Computed values

Q: What does HSE06@PBE give for Al3P2As in #156 (-1.2% uniaxial strain along [0001])?
A: The calculated smallest direct gap is 3.106 eV.

Q: What does revPBE give for TiMoN2 in P-6m2 (+2% biaxial strain in the (0001) plane)?
A: The mean density of states in a window of roughly ±0.2 eV centred on E_F is 0.381 states/eV per atom and the mean Fermi velocity ⟨v_F⟩ is 1.952 10⁵ m/s.

Q: What does DFT (PBEsol) give for zincblende CdO (-0.75% biaxial strain in the (001) plane) (remark: without LO-TO splitting)?
A: The top zone-centre optical mode is 345 cm^-1.
In the lab, unstrained CdO (rocksalt, Fm-3m) shows a highest zone-centre phonon of 262 cm⁻¹ (infrared measurements).

Q: What does PW91 give for C40 VSi2 in P6422 (-2.4% uniaxial strain along [11-20])?
A: The mean density of states in a window of roughly ±0.2 eV centred on E_F is 0.579 states/eV per atom.

Q: What does DFT (PBE) give for AlTi3HfN3 in #164 (+2.4% uniaxial strain along [0001])?
A: The calculated band gap E_g is 0.00 eV.

Task: estimate the DFT (PBEsol) result for SnHfO4 in #65.
Answer: total (electronic + ionic) dielectric constant 16.9

Q: What does PET-MAD-S 1.6 (machine-learned potential) give for cubic perovskite AlLaO3 (-0.8% biaxial strain in the (001) plane)?
A: The strain energy is 1.664 meV/atom and the average in-plane stress (tensile positive) is -3.162 GPa.

Q: What does DFT (PBEsol) give for V3TaO8 in #38 (+0.5% uniaxial strain along [010])?
A: The longest V–X distance (X = first-shell neighbor) is 2.027 Å and the mean ε_trans is -0.215 %.

Q: What does DFT (PBEsol) give for Cu2Mg5O7 in #12?
A: The mean density of states in a window of roughly ±0.4 eV centred on E_F is 0.281 states/eV per atom, the spin polarization near the Fermi level is -26.97 % and the maximum atom-resolved spin moment is 0.376 Bohr magnetons.

Task: estimate the BLYP result for δ-WC.
Answer: atomic volume 10.9 A^3/atom
Experimentally, it has a volume of 10.32 Å³/atom (diffraction).

Task: estimate the PBE0 result for SrTiO3 in P63/mmc (+3.6% biaxial strain in the (0001) plane, other dimensions held).
Answer: calculated band gap E_g 3.94 eV
Measurements on unstrained SrTiO3 (Pm-3m) find a band gap of 3.2 eV (powder, photoelectrochemical photocurrent spectrum).

Q: What does DFT (PBE) give for FeTb5Sb9 in #85?
A: The ΔH_f is -0.60 eV per atom.

Task: estimate the DFT (PBE) result for yavapaiite-type SnBaP2O8 (-1.5% uniaxial strain along [010]).
Answer: calculated smallest direct gap 3.819 eV
As measured, unstrained SnBaP2O8 (C2/m) has an optical gap of 3.65 eV (UV absorption edge, UV-Vis absorption).

Q: What does DFT (PBEsol) give for AlBP2 in #31?
A: The calculated band gap E_g is 0.38 eV.

Q: What does MACE-MPA-0 (machine-learned potential) give for gamma-TeO2 (+0.75% biaxial strain in the (001) plane)?
A: The atomic volume is 17.1 A^3/atom.
In the lab, unstrained TeO2 (P212121) shows a volume of 15.23 Å³/atom (diffraction).

Q: What does DFT (PBEsol) give for SnMn2S4 in #65 (+2.4% biaxial strain in the (001) plane)?
A: The net magnetization is 0.00 Bohr magnetons per atom.

Q: What does r2SCAN meta-GGA give for Ag2NiAl in P3m1 (at 2.5 GPa)?
A: The mean density of states in a window of roughly ±0.2 eV centred on E_F is 0.469 states/eV per atom.

Task: estimate the r2SCAN meta-GGA result for CaSrRu2O6 in Imm2 (remark: doubtful: it includes the strain energy of another functional's geometry).
Answer: ΔH_f -2.06 eV per atom

Q: What does CHGNet 0.3.0 (machine-learned potential) give for GaAlN2 in Cm (-2.4% biaxial strain in the (100) plane)?
A: The strain energy is 14.25 meV/atom and the average in-plane stress (tensile positive) is -8.566 GPa.

Q: What does PW91 give for InTi in #123?
A: The mean density of states in a window of roughly ±0.2 eV centred on E_F is 0.845 states/eV per atom and the mean Fermi velocity ⟨v_F⟩ is 3.532 10⁵ m/s.

Q: What does DFT-LDA give for GaIn3As2Sb2 in #160?
A: The ΔH_f is -0.14 eV per atom.

Q: What does PBE0 give for Al4TeSe2S in #156?
A: The calculated band gap E_g is 1.86 eV.

Task: estimate the HSE06@PBE result for InAl3P2As2 in Pmm2 (at 1.5 GPa).
Answer: calculated smallest direct gap 2.015 eV

Task: estimate the PET-OMat-S (machine-learned potential) result for In2ZnF4 in I4/mmm.
Answer: atomic volume 17.5 A^3/atom